CuSnZn2O4 (space group C2/m) by DFT (PBE) => a-axis length 11.75 Å, b 3.299 Å, unit-cell parameter c 6.310 Å, calculated density 5.882 g/cm^3, mean nearest-neighbour distance 1.956 Å, cell angle beta (conventional cell) 119.5 degrees
Nb3ZrC2N2 (space group P3m1) by r2SCAN meta-GGA => a-axis length 3.084 Å, unit-cell parameter c 10.95 Å, calculated density 7.766 g/cm^3, mean nearest-neighbour distance 2.226 Å
Mo3W2TaN6 (space group P3m1), +1.5% biaxial strain parallel to (11-20) by DFT (PBEsol) => a-axis length 2.972 Å, unit-cell parameter c 18.99 Å, calculated density 10.71 g/cm^3, mean nearest-neighbour distance 1.991 Å, shortest Mo–neighbor distance in the first coordination shell 1.967 Å, d_max from Mo to its first coordination shell 2.066 Å
silver subfluoride (space group P-3m1) by DFT-LDA => a-axis length 2.889 Å, unit-cell parameter c 5.685 Å, calculated density 9.488 g/cm^3, mean nearest-neighbour distance 2.416 Å; vs measured: a = 2.989 Å (anti-CdI2 type), density 8.57 g/cm³
ordered W0.75Mo0.25O3 (space group P4), -1% biaxial strain parallel to (001) by DFT (PBEsol) => a-axis length 5.188 Å, unit-cell parameter c 7.907 Å, calculated density 6.551 g/cm^3, mean nearest-neighbour distance 1.824 Å, shortest Mo–neighbor distance in the first coordination shell 1.732 Å, d_max from Mo to its first coordination shell 1.890 Å
V2NaO5 (space group Pmmn) by DFT (PBEsol) => a-axis length 3.578 Å, b 11.26 Å, unit-cell parameter c 4.871 Å, calculated density 3.467 g/cm^3, mean nearest-neighbour distance 1.814 Å; vs measured: a = 3.61 Å (X-ray diffraction, on the paper's own axes); V2NaO5 (α', Pmn21): density 3.47 g/cm³ (X-ray density from lattice constants)
ordered Si0.25Ge0.75O2 (space group C2), -2.4% biaxial strain parallel to (010) by DFT (PBE) => a-axis length 7.012 Å, b 7.256 Å, unit-cell parameter c 7.017 Å, calculated density 3.478 g/cm^3, mean nearest-neighbour distance 1.708 Å, shortest Si–neighbor distance in the first coordination shell 1.633 Å
Cd2As3I (space group C2/c), +3% biaxial strain in the (001) plane by DFT (PBEsol) => a-axis length 8.660 Å, b 9.855 Å, unit-cell parameter c 7.801 Å, calculated density 5.863 g/cm^3, mean nearest-neighbour distance 2.617 Å, shortest As–neighbor distance in the first coordination shell 2.431 Å; vs measured: Cd2As3I (C2/c): a = 8.436, b = 9.594, c = 7.952 Å (diffraction structure refinement, on the paper's own axes)
Ni2MnGe2 (space group Cmcm), -2% biaxial strain parallel to (100) by DFT-LDA (remark: doubtful) => a-axis length 4.036 Å, b 6.537 Å, unit-cell parameter c 9.424 Å, calculated density 8.485 g/cm^3, mean nearest-neighbour distance 2.293 Å, shortest Mn–neighbor distance in the first coordination shell 2.493 Å
PbCdP2 (space group P-4m2), at p = 2 GPa by DFT (PBE) => a-axis length 4.240 Å, unit-cell parameter c 5.975 Å, calculated density 5.898 g/cm^3, mean nearest-neighbour distance 2.573 Å
NbMnCa2O6 (space group P21/c) by PBE+U => a-axis length 5.537 Å, b 5.717 Å, unit-cell parameter c 9.395 Å, cell angle beta (conventional cell) 125.6 degrees
Li4AsH (space group I41/a), uniaxially strained by -1.5% along [001] by DFT (PBEsol) => a-axis length 5.359 Å, unit-cell parameter c 12.30 Å, calculated density 1.950 g/cm^3, mean nearest-neighbour distance 1.975 Å, shortest H–neighbor distance in the first coordination shell 1.866 Å, d_max from H to its first coordination shell 1.866 Å